Simulation summary

SCAN run on Ru2GaAl [Fm-3m, No. 225] finished: computed band gap = 0.00 eV
DFT (LDA) run on open-framework silicon (Si24) finished: computed band gap = 0.43 eV; vs lab value: band gap = 1.29 eV (powder, optical absorption edge)
DD-r2SCANH run on KHI2 [I4/mcm, No. 140], under biaxial strain of +3% in the (001) plane finished: computed band gap = 5.98 eV
DFT-HSE06 run on ZnV2Ga4 [I4/mmm, No. 139] finished: computed band gap = 0.00 eV
r2SCAN+SOC run on Cu2In [C2/c], +2.4% biaxial strain in the (010) plane, other dimensions held finished: computed band gap = 0.00 eV
DFT-HSE06 run on Li2AcAlSe3S [Cm, No. 8] finished: computed band gap = 3.12 eV
DFT-HSE06 run on CdMgSSe [R3m], +1.5% biaxial strain in the (0001) plane, other dimensions held finished: computed band gap = 2.14 eV
evGW0@PBEsol run on 1T-HfS2 [P-3m1] finished: computed band gap = 2.29 eV; vs lab value: band gap = 1.96 eV (n-type)
DFT-HSE06 run on Ta3WCo2 [Fmm2, No. 42], under biaxial strain of -1.5% in the (001) plane finished: computed band gap = 0.00 eV
GLLB-SC run on zinc-blende CdTe [F-43m], +0.5% uniaxial strain along [111] finished: computed band gap = 1.31 eV; vs lab value: unstrained CdTe (cubic, F-43m): band gap = 1.44 eV (direct)
DFT-HSE06 run on CaPdO3 [P6322, No. 182] finished: computed band gap = 3.52 eV
GW (G0W0@r2SCAN) run on Rb2Na2HfTe4 [C222], on the lattice of Cs2Na2HfTe4 finished: computed band gap = 3.72 eV
BLYP run on Sc3CoAu2 [P4/mmm] finished: computed band gap = 0.00 eV
DFT-r2SCAN run on Sn2Ge3 [Imma] finished: computed band gap = 0.00 eV
DD-RSH-CAM run on Al3BN4 [P-43m] finished: computed band gap = 5.57 eV
DFT-r2SCAN run on AcLaTl2SeS3 [Pm] finished: computed band gap = 2.39 eV
DFT-HSE06 run on gallium phosphide [Cmc21, No. 36] finished: computed band gap = 2.19 eV; vs lab value: GaP (phase not stated): band gap = 2.26 eV (near room temperature)
WC run on germanium disulfide [I-42d, No. 122] finished: computed band gap = 2.53 eV; vs lab value: GeS2 (amorphous): optical gap = 3.07 eV (298 K, Tauc gap)
r2SCAN+rVV10 run on Sc2YAlO6 [R-3, No. 148] finished: computed band gap = 4.86 eV
DFT-HSE06 run on Sr2CN2O [R-3m, No. 166] finished: computed band gap = 4.92 eV
DFT-HSE06 run on SrPb2O2Cl2 [C2/m, No. 12] finished: computed band gap = 3.38 eV
DFT-HSE06 run on Y2ScInN4 [Pmm2, No. 25], uniaxial [001] strain of -2.4% finished: computed band gap = 1.79 eV
DFT (LDA) run on Ta2Ru [P-3m1, No. 164] finished: computed band gap = 0.00 eV
DFT-HSE06 run on GaGe2Bi [I-42d, No. 122], cell parameters taken from GaGe2Sb finished: computed band gap = 0.00 eV